DFT results

WC gives magnesium titanium oxide (MgTiO3) (space group No. 99) a computed lowest direct bandgap of 3.169 eV. As measured, MgTiO3 (geikielite, R-3) has a band gap of 3.7 eV.
DFT (PBEsol) predicts that yttrium scandium aluminum oxide (Y2ScAlO6) (space group No. 123) has an electron band mass of 0.48 m₀.
MACE-MPA-0 (machine-learned potential) predicts that AgCo5Sn2 (space group Pm) has a VRH shear modulus G of 44.86 GPa, a modulus of elasticity (Hill average) of 121.9 GPa, a ν_H of 0.358, a longitudinal sound velocity v_l (polycrystalline) of 4.626 km s⁻¹, a shear sound speed (polycrystalline) of 2.173 km s⁻¹ and a Debye temperature from elastic constants of 302.2 K.
DFT (PBEsol) gives cadmium zinc selenide (CdZn4Se5) (space group No. 160) a computed lowest direct bandgap of 0.791 eV. When Cd0.2Zn0.8Se (alloy, zincblende, F-43m) is measured, the band gap is 2.37 eV (film, 300 K, spectroscopic ellipsometry).
DFT (PBEsol) gives Li6NBr3 (space group Fm-3m) (at 16 GPa) a computed E_gap of 2.30 eV.
DFT (PBEsol) predicts that BiScO2Te (space group No. 107) (-2% biaxial strain in the (110) plane) has an elastic strain energy of 8.574 meV per atom and a ⟨σ_∥⟩ (tension positive) of -3.790 GPa.
DFT (PBE) gives Pd3GaBiS2 (space group R-3m) a cell length a of 5.691 Å, a c of 14.53 Å, a density ρ of 8.091 g/cm^3, a mean NN distance of 2.538 Å, a shortest Bi nearest-neighbour distance of 2.927 Å and a longest Bi–X distance (X = first-shell neighbor) of 2.927 Å.
DFT (r2SCAN) predicts that HfSiO4 (space group No. 109) (at 20 GPa) has a cell length a of 6.199 Å, a c of 5.885 Å, a density ρ of 7.946 g/cm^3, a mean NN distance of 1.771 Å, a shortest Si nearest-neighbour distance of 1.697 Å and a longest Si–X distance (X = first-shell neighbor) of 1.894 Å. Experimentally, HfSiO4 (phase not stated) at ambient pressure has a density of 6.97 g/cm³.
DFT (PBE) gives Cs2Na2PBr (space group P4mm) a V/N of 36.7 Å³/atom.
PBE+U predicts that manganese zinc iron oxide (MnZnFe4O8) (space group No. 216) has a heat of formation of -1.80 eV per atom.
PBE+D3(BJ) gives MgCuO2 (space group Amm2) a density ρ of 4.905 g/cm^3, a mean NN distance of 2.015 Å, a cell length a of 2.874 Å, a unit-cell parameter b of 2.823 Å, a c of 10.00 Å and an average of the 5 shortest interatomic distances from the Cu site of 2.073 Å.
rev-vdW-DF2 gives the Co-Au-In compound Co2AuIn2 (space group No. 156) (remark: doubtful: it includes the strain energy of another functional's geometry) a heat of formation of 0.11 eV per atom.
hybrid DFT (HSE06) gives sodium bismuth hafnium oxide (NaBiHf2O6) (space group No. 99) a computed lowest direct bandgap of 4.139 eV.
PET-OMat-S (machine-learned potential) gives lithium tantalum niobium oxide (Li2TaNbO6) (space group No. 146) (-3% uniaxial strain along [0001]) an elastic strain energy of 6.028 meV per atom and a tension-positive uniaxial stress of -5.803 GPa.
DFT (PBE) predicts that ScAl2As3 (space group P-6m2) (remark: doubtful: it includes the strain energy of another functional's geometry) has a heat of formation of -0.55 eV per atom.
MACE-MPA-0 (machine-learned potential) predicts that mercury beryllium telluride (Hg2BeTe3) (space group No. 156) has a V/N of 32.0 Å³/atom.
PET-MAD-S 1.6 (machine-learned potential) gives CsCl-type AlRu (-1.2% uniaxial strain along [110]) a lowest q = 0 optical phonon frequency ν_opt (minus sign if imaginary) of 314.2 cm-1.
DFT (PBEsol) predicts that a two-dimensional structure of TaSSe (+4% biaxial strain in its plane) has an average DOS within approximately ±0.2 eV of the Fermi level of 0.847 states/eV per atom, an elastic strain energy of 44.00 meV per atom and an average in-plane stress σ_2D (+ tensile, − compressive) of 5.164 N/m.
DFT (r2SCAN) gives BiCuOTe (space group No. 129) (+2% biaxial strain in the (100) plane) an elastic strain energy of 5.855 meV per atom and a ⟨σ_∥⟩ (tension positive) of 2.479 GPa.
DFT (PBEsol) predicts that the Cu-Al compound CuAl2 (space group No. 139) (on the lattice of RuAl2) has a C44 of 41.18 GPa.
DFT (PBE) gives ZrSiO4 (space group No. 4) an average of the 4 shortest interatomic distances from the Zr site of 2.037 Å.
hybrid DFT (HSE06) predicts that a sheet of BiSbS3 has an electron affinity χ of 5.03 eV.
DFT (r2SCAN) gives cesium iodide (CsI) (space group No. 225) (+3% biaxial strain in the (001) plane) an electron band mass of 0.37 m₀. Measurements on unstrained CsI (CsCl type, Pm-3m) find an electron mass of 0.96 m_e (polaron mass).
DFT (PBEsol) gives titanium niobium vanadium oxide (Ti2NbVO8) (space group No. 35) (at 3 GPa) a magnetic moment per atom of 0.16 Bohr magnetons per atom.